Simulation summary

Ga5N2P2As (R3m), (11-20) surface, 5.4 Å film / PBE / IP 5.15 eV
sphalerite (zinc sulphide), (110) surface, 9.6-Å-thick slab / LDA / IP 6.28 eV [measured: ionisation energy = 7.5 eV ((110) face, photoemission)]
zirconium dioxide, (100) surface slab, ca. 10 Å thick, outermost oxygen exchanged for selenium / PBEsol / IP 5.69 eV
bismuth telluride (R3̄m), freestanding sheet, 2-layer slab / r2SCAN+D4 / IP 5.31 eV [measured: Bi2Te3 (R-3m): ionisation energy = 5.3 eV (photoemission threshold)]
indium monotelluride(101) surface (I4/mcm), 8.1-Å-thick slab / PBEsol / IP 4.28 eV
KNaTe (Pnma), (001) surface, 13.9 Å film / PBEsol / IP 3.56 eV
rock-salt lead telluride(001) surface, 12.9-Å-thick slab / WC (remark: doubtful: the k-points may have missed a band edge, or a crossing of bands) / IP 4.63 eV [measured: PbTe (Fm-3m): ionisation energy = 5 eV (photoemission threshold)]
yttrium orthoaluminate, (112̄0) surface slab, thickness ≈ 8 Å, indices referred to the ordered cell, S substituted for the outermost O / PBEsol / IP 7.40 eV
chromium tribromide (R3̄), freestanding sheet, 1 monolayer / SCAN / IP 7.09 eV
CuPt-ordered GaAlAs₂(112̄0) surface, 18.0-Å-thick slab / PBEsol / IP 5.12 eV
zinc-blende ZnO(110) surface, 6.4-Å-thick slab / LDA / IP 6.30 eV [measured: ZnO (P63mc): ionisation energy = 7.82 eV (photoemission threshold)]
antimony sulfide (C2/m), freestanding sheet, 1 monolayer / SCAN / IP 6.30 eV